According to DFT (LDA), alpha-Sr2VO4 (I4/mmm) (+1% biaxial strain in the (001) plane) has a calculated energy band gap of 0.0 eV. In experiments on Sr2VO4 (I4/mmm), the band gap is 0.2 eV (film, optical conductivity).
According to DFT-PBEsol, SnZrRaBaO6 (F-43m, No. 216) has a Voigt–Reuss–Hill shear modulus of 94.41 GPa, a Hill Young's modulus E_H of 236.0 GPa, a highest phonon frequency at q = 0 for the cell used in the calculation of 750.3 1/cm, a mixing energy relative to Ra2ZrSnO6 and Ba2ZrSnO6 in the Fm-3m structure of 1.523 meV atom⁻¹, a Voigt-Reuss-Hill Poisson ratio ν_VRH of 0.250 and a longitudinal wave velocity of the polycrystalline aggregate of 6.082 km s⁻¹.
According to DFT (LDA), ordered Mg0.25Zn0.75Te (P-43m, No. 215) ((110) plane strained biaxially by -3%) has a strain energy per atom of 12.80 meV atom⁻¹ and an average in-plane normal stress (+ tensile, − compressive) of -2.312 GPa.
According to DFT-PBEsol, Hf2ZrNi (P4/mmm) has a bulk modulus B of 128 GPa.
According to rVV10, N2S3O2 (C2/c, No. 15) (at 2 GPa) has a V/N of 15 Å3/atom.
At the rVV10 level, BaGe2I6 (R-3m, No. 166) shows a wavenumber of the lowest-lying optical phonon at the Brillouin zone centre (negative if imaginary) of 14.60 1/cm.
At the HISS level, NiPtCo2 (I4/mmm, No. 139) ((100) plane strained biaxially by -3%) (remark: doubtful: the run may have ended in a false, metastable or unconverged electronic or spin state) shows a net spin moment of 1.4 μ_B/atom.
According to DFT-HSE06, Ga2Cu3Ni (P-3m1, No. 164) has a V/N of 13 Å3/atom.